Computed values

In experiments on Ni0.5Mn0.5Al (alloy, Pm-3m), the saturation moment per atom is 0.385 μB (4 K, vibrating sample magnetometry). According to DFT (r2SCAN), MnNiAl2 (P4/mmm) has a magnetic moment of 0.71 μ_B/atom.

At the DFT (r2SCAN) level, CsCaTaO4 (P21/m) shows a magnetic moment of 0.00 μ_B/atom.

According to r²SCAN+rVV10, I2O5 (P21/c) has a magnetic moment of 0.00 μ_B/atom.

At the DFT (r2SCAN) level, Tl5Se3 (I4/mcm) shows a magnetic moment of 0.00 μ_B/atom.

At the r²SCAN+rVV10 level, LiGaPo2 (P-4m2) shows a magnetic moment of 0.00 μ_B/atom.

At the DFT (r2SCAN) level, MgSnP2 (P-4m2) shows a magnetic moment of 0.00 μ_B/atom.

At the DFT (r2SCAN) level, NaSbP2S6 (Pc) shows a magnetic moment of 0.00 μ_B/atom.

According to DFT (r2SCAN), LuThAsS (R3m) has a magnetic moment of 0.00 μ_B/atom.

According to DFT (r2SCAN), Ba2Ca2Hg (I4/mmm) has a magnetic moment of 0.00 μ_B/atom.

At the hybrid DFT (HSE06) level, Ba2GePoO6 (Fm-3m) shows a magnetic moment of 0.00 μ_B/atom.

At the r²SCAN+D4 level, YCuOS (Cmme) shows a magnetic moment of 0.00 μ_B/atom.

According to HSE06+D3, Si4CH3Br (P3) has a magnetic moment of 0.00 μ_B/atom.